PET-OMat-S (machine-learned potential) run on NbTi3Ge4Si4 [No. 5] finished: bulk modulus = 133 GPa
GGA-PBEsol run on scandium niobate [No. 115], pressure: 4 GPa finished: calculated energy gap = 1.81 eV; vs expt.: ScNbO4 (P2/c): optical gap = 4.8 eV (from a fit with excitons, not a Tauc plot, at room temperature, by diffuse reflectance, on a powder)
PBE+D3(BJ) run on ZrSnS2Se2 [No. 156] finished: ΔHf = -0.98 eV/atom
GGA-PBEsol run on CuFeV2O7 [No. 5], +2.4% biaxial strain parallel to (010) finished: d_max from Fe to its first coordination shell = 2.063 Å, lattice strain Δd/d0 of the (010) planes = -3.006 %
EAM (force field) run on CoPt2Ni3 [No. 8] finished: lowest optical phonon frequency at Γ (imaginary shown as negative) = 78.50 cm^-1
HSE03 run on NaCuH2S2 [No. 49], -0.5% biaxial strain parallel to (010) finished: calculated minimum direct energy gap = 2.782 eV
r²SCAN run on Ru2Ni [P4/nmm], +1% biaxial strain in the (100) plane finished: density of states N(E) averaged over approximately EF ± 0.2 eV = 1.259 states/eV per atom, strain energy per atom = 4.206 meV/atom, direction-averaged in-plane stress σip (positive for tension) = 5.468 GPa
PBE+U run on FeNO4 [Cmcm] finished: ΔHf = -0.78 eV/atom